Simulation summary

Hf1 Ir2 O8 W1 in Pmmm by MACE-MPA-0 (machine-learned potential) (remark: without LO-TO splitting) => highest Γ-point phonon frequency 719 cm⁻¹
K1 Li1 O6 Ta2 in R3 by MACE-MPA-0 (machine-learned potential) (remark: without LO-TO splitting) => highest Γ-point phonon frequency 908 cm⁻¹
Zn2SSe in P-4m2 by DFT (PBE) (remark: without LO-TO splitting) => highest Γ-point phonon frequency 270 cm⁻¹
rhombohedral perovskite GaLaO3, -1.2% biaxial strain in the (0001) plane by DFT (PBE) (remark: without LO-TO splitting) => highest Γ-point phonon frequency 687 cm⁻¹
InGaSe2 in P4/mmm by PET-OMAD-S (machine-learned potential) (remark: without LO-TO splitting) => highest Γ-point phonon frequency 155 cm⁻¹
Al2 As1 P1 in R3m by revPBE+D3(BJ) (remark: without LO-TO splitting) => highest Γ-point phonon frequency 440 cm⁻¹
Al1 Ga1 P1 Sb1 in R3m by PET-OMat-S (machine-learned potential) (remark: without LO-TO splitting) => highest Γ-point phonon frequency 365 cm⁻¹
Ba1 Hg1 in Pm-3m, +2% biaxial strain in the (001) plane by PET-OMat-S (machine-learned potential) (remark: without LO-TO splitting) => highest Γ-point phonon frequency 59 cm⁻¹
O6 Pb2 Ta1 Zr1 in Fm-3m by MACE-MPA-0 (machine-learned potential) (remark: without LO-TO splitting) => highest Γ-point phonon frequency 673 cm⁻¹
N2 Si1 Zn1 in R3m, +2.4% biaxial strain in the (0001) plane by DFT-LDA (remark: without LO-TO splitting) => highest Γ-point phonon frequency 990 cm⁻¹
CuPt-ordered InGaSb2 in R3m, +1.5% biaxial strain in the (0001) plane by DFT (r2SCAN) (remark: without LO-TO splitting) => highest Γ-point phonon frequency 203 cm⁻¹
Ge1 Mg1 N2 in R3m, +1.6% biaxial strain in the (0001) plane by MACE-MPA-0+D3(BJ) (machine-learned potential) (remark: without LO-TO splitting) => highest Γ-point phonon frequency 788 cm⁻¹
Bi1 P1 Se4 in Cmcm by DFT (PBEsol) (remark: without LO-TO splitting) => highest Γ-point phonon frequency 424 cm⁻¹
Ir2 Nb1 Ta1 in P4/mmm, +1.6% biaxial strain in the (001) plane, other dimensions held by MACE-MPA-0 (machine-learned potential) (remark: without LO-TO splitting) => highest Γ-point phonon frequency 183 cm⁻¹
Hf1 O4 Zr1 in Pc, -0.8% biaxial strain in the (001) plane by DFT (PBEsol) (remark: without LO-TO splitting) => highest Γ-point phonon frequency 728 cm⁻¹
Ca1 F4 Sr1 in R-3m, +3% biaxial strain in the (0001) plane by DFT (PBE) (remark: without LO-TO splitting) => highest Γ-point phonon frequency 326 cm⁻¹
C4 Ge3 Si1 in P-43m by DFT (PBEsol) (remark: without LO-TO splitting) => highest Γ-point phonon frequency 776 cm⁻¹
V6PtSi in Pm-3, -2.25% biaxial strain in the (001) plane, other dimensions held by PET-OMat-S (machine-learned potential) (remark: without LO-TO splitting) => highest Γ-point phonon frequency 359 cm⁻¹
Ge1 Si1 in Imm2 by GFN1-xTB (tight binding) (remark: without LO-TO splitting) => highest Γ-point phonon frequency 408 cm⁻¹ [experiment: Si0.5Ge0.5 (diamond-type random alloy, Fd-3m): highest zone-centre phonon = 490 cm⁻¹ (film, 300 K, Raman scattering)]
Al1 Cu1 S1 Se1 in R3m by DFT (PBE) (remark: without LO-TO splitting) => highest Γ-point phonon frequency 504 cm⁻¹
CoO in P42/mmc by DFT (PBEsol) (remark: without LO-TO splitting) => highest Γ-point phonon frequency 624 cm⁻¹ [experiment: CoO (Fm-3m): highest zone-centre phonon = 336 cm⁻¹ (at room temperature, by infrared reflectivity, on a single crystal)]
D03 Cu3Al by MACE-MPA-0 (machine-learned potential) (remark: without LO-TO splitting) => highest Γ-point phonon frequency 286 cm⁻¹
C2 Hf1 Ta1 in P4/mmm by PET-OMat-S (machine-learned potential) (remark: without LO-TO splitting) => highest Γ-point phonon frequency 625 cm⁻¹
Cd1 Hg2 in I4/mmm, on the lattice of Hf2Cd by DFT (PBE) (remark: without LO-TO splitting) => highest Γ-point phonon frequency 103 cm⁻¹